LaInTe2 [R3m], -2% axial strain in the [11-20] direction by rSCAN => theoretical lowest direct bandgap 1.626 eV
RbNa2SbO4 [I-42m], biaxial ε∥ = +1%, (001) plane by DFT (r2SCAN) => theoretical lowest direct bandgap 3.394 eV
hexagonal antiperovskite Ba3NBi by optPBE-vdW => theoretical lowest direct bandgap 0.849 eV
ScAgTe2 [R3m] by hybrid DFT (HSE06) => theoretical lowest direct bandgap 1.884 eV
marcasite-type FeSe2 [Pnnm], +3% biaxial (010) strain at constant perpendicular cell length by MN15-L => theoretical lowest direct bandgap 1.363 eV
Cu2HgSiSe4 [I-42m], biaxial ε∥ = -3%, (001) plane by DFT (r2SCAN) => theoretical lowest direct bandgap 0.422 eV
Sn2Pb2S2TeSe [Pm] by evGW0@r²SCAN => theoretical lowest direct bandgap 1.395 eV
ilmenite-type MgGeO3 [R-3] by r²SCAN0 => theoretical lowest direct bandgap 7.306 eV [experimental value: MgGeO3 (Pbca): optical gap 5.68 eV (polycrystal, 295 K, diffuse reflectance)]
hexagonal GeSb4Te7 [P-3m1], +1.5% axial strain in the [11-20] direction by B1WC (remark: doubtful) => theoretical lowest direct bandgap 0.713 eV
defect chalcopyrite ZnIn2Te4, using the CdIn2Te4 cell parameters by r²SCAN+rVV10 => theoretical lowest direct bandgap 1.279 eV [experimental value: unstrained ZnIn2Te4 (I-4): smallest direct gap 1.87 eV (reflectivity)]
Tl2ZnF4 [I4/mmm] by DFT (LDA) => theoretical lowest direct bandgap 3.320 eV
ScNiAs [F-43m], -1.5% biaxial strain in the (001) plane, other dimensions held by r²SCAN0 => theoretical lowest direct bandgap 2.260 eV
CoPSe [P213] by mBJ => theoretical lowest direct bandgap 1.612 eV
Rb2TlInO4 [P2/m], biaxial ε∥ = -2%, (010) plane by r²SCAN0 => theoretical lowest direct bandgap 3.777 eV
Al2B3N5 [R3m], -2.25% biaxial strain in the (0001) plane by DD-RSH-CAM => theoretical lowest direct bandgap 5.815 eV
CdGa2O4 [P-42m] by HSEsol => theoretical lowest direct bandgap 3.023 eV [experimental value: CdGa2O4 (Fd-3m): band gap 3.5 eV (powder, diffuse reflectance)]
Ca2AsI [R-3m], on the lattice of Ca2PI by DFT (LDA) => theoretical lowest direct bandgap 1.566 eV
Na4AuBr3 [Cmmm] by GAM => theoretical lowest direct bandgap 2.421 eV
Al2SSe2 [Cm], using the Ga2SSe2 cell parameters by hybrid DFT (HSE06) => theoretical lowest direct bandgap 2.271 eV
NaScSeTe [R3m] by vdW-DF-C09 => theoretical lowest direct bandgap 1.310 eV
MgMoN2 [P63/mmc], -0.8% uniaxial strain along [11-20] by hybrid DFT (HSE06) => theoretical lowest direct bandgap 2.358 eV
Ag2HgSiS2Se2 [Fmm2] by hybrid DFT (HSE06) => theoretical lowest direct bandgap 1.320 eV
Mo2WSe6 [Cm], at 1.5 GPa by GFN1-xTB (tight binding) (remark: doubtful: it relaxed to a cell whose proportions differ from the given one's by over 8%) => theoretical lowest direct bandgap 1.149 eV
SnZnSe2 [R3m], at 4 GPa by HSE06+D3(BJ) => theoretical lowest direct bandgap 0.824 eV
YBiO2I2 [P4mm] by DD-PBE0 => theoretical lowest direct bandgap 3.347 eV
Zn4InGaO7 [P63/mmc], -1.2% biaxial strain in the (0001) plane by DD-r²SCANH => theoretical lowest direct bandgap 3.768 eV
delafossite CuAlO2 [R-3m], +1.5% biaxial strain in the (10-10) plane by PBE0 => theoretical lowest direct bandgap 4.828 eV
InVO4 [P2/c], using the InTaO4 cell parameters by hybrid DFT (HSE06) => theoretical lowest direct bandgap 2.870 eV
CaZn2As2 [P-3m1] by DFT-PBEsol => theoretical lowest direct bandgap 0.433 eV
Te3SeO8 [C2] by HSEsol => theoretical lowest direct bandgap 4.238 eV
Sr2Ca2Mg2P2BiSb [Cm] by CAM-B3LYP+SOC => theoretical lowest direct bandgap 3.715 eV
LaSe2 [Immm] by AM05 => theoretical lowest direct bandgap 1.324 eV